Simulation summary

According to DFT-PBE, B2 MgAu in Pm3̄m, No. 221 has a volume per atom of 18.1 A^3/atom. In experiments on MgAu (Pm-3m), the volume is 17.48 Å³/atom (diffraction).
At the PBE+D3(BJ) level, a nanosheet of trigonal InGaSeTe in P3m1, No. 156 (3-layer slab) shows a mean NN distance of 2.640 angstrom, a thickness between the outermost atoms of 21.82 angstrom and an average spacing between neighboring layers of 8.251 angstrom.
According to DFT-PBEsol, ferroelectric LiTaO₃ has a low-frequency dielectric constant of 40.9. In experiments on it, the static permittivity is 46 (real part, pyroelectric detector material).
According to DFT (LDA), a nanosheet of rhombohedral AlSb in R3̄m, No. 166 (2-layer slab) has an average DOS within approximately ±0.2 eV of the Fermi level of 0.460 states/eV per atom.